[DFT (PBEsol)] Ca2 Cu3 Y1 [#123], at the lattice parameters of Ca₂YZn₃: computed band gap = 0.00 eV
[HSE06 hybrid DFT] C1 Hf6 N1 O1 [#149]: computed band gap = 0.00 eV
[HSE06 hybrid DFT] Ba1 Lu2 Se4 [#227]: computed band gap = 3.14 eV
[HSE06 hybrid DFT] F6 Ta1 Tl1 [#166]: computed band gap = 6.90 eV
[HSE06 hybrid DFT] Ag1 Ba2 Cu1 F2 Te2 [#115], at 3 GPa: computed band gap = 2.30 eV
[HSE06+D3(BJ)] Hf1 S6 Ti1 Zr1 [#156], +1.5% [11-20] uniaxial strain: computed band gap = 0.93 eV
[evGW@r²SCAN] As2 Ba1 Li4 [#166]: computed band gap = 1.49 eV
[HSE12+SOC] As5 Ga3 In4 Sb2 [#160]: computed band gap = 0.16 eV
[AM05] Al3 Co1 Ni1 Pt1 [#99]: computed band gap = 0.00 eV
[B1WC] BaSr2Ca2Te5 [C2/m]: computed band gap = 2.23 eV
[DD-RSH-CAM+SOC] Br2 Se2 Zr1 [#12], biaxially strained by -3.6% in the (001) plane, cell otherwise fixed: computed band gap = 2.37 eV
[HSE06 hybrid DFT] Al1 Ga2 N3 [#119], -0.8% [110] uniaxial strain: computed band gap = 3.75 eV; vs experiment: Al1 Ga2 N3 (alloy, P63mc): band gap 4.09 eV (film, photoluminescence peak)
[HSE06 hybrid DFT] Be1 Hg2 Te5 Zn2 [#160]: computed band gap = 0.92 eV
[DFT (PBEsol)] Cs4 Pb1 Sb4 Sn3 [#156]: computed band gap = 0.38 eV
[HSE06 hybrid DFT] Nb3 Ta2 W1 [#65]: computed band gap = 0.00 eV
[MN15-L] ordered LaCr₂Si₁.₅Ge₀.₅C [#107]: computed band gap = 0.00 eV
[HSE06 hybrid DFT] zirconium nitride (ZrN) [#160]: computed band gap = 0.00 eV; vs experiment: ZrN (Fm-3m): band gap 0 eV (a metal, no gap)
[B3PW91] YHBr2 [P63/mmc], +1.2% biaxial strain in the (0001) plane: computed band gap = 4.93 eV
[evGW@r²SCAN] β-beryllium oxide, biaxial ε_∥ = +2%, (110) plane: computed band gap = 10.66 eV; vs experiment: unstrained BeO (bromellite, P63mc): band gap 10.2 eV
[HSE06 hybrid DFT] Ag1 Ba2 N1 [#160]: computed band gap = 0.80 eV
[r²SCAN+SOC] BaMgTiSe4 [P4/nbm]: computed band gap = 2.18 eV
[DFT-LDA] ordered AlP₀.₅As₀.₂₅Sb₀.₂₅ [#38], biaxial ε_∥ = +1.5%, (001) plane: computed band gap = 0.57 eV
[HSE12s+SOC] Rh1 Ru7 [#225]: computed band gap = 0.00 eV
[vdW-DF-cx] LuIn2AuO6 [P-1]: computed band gap = 1.27 eV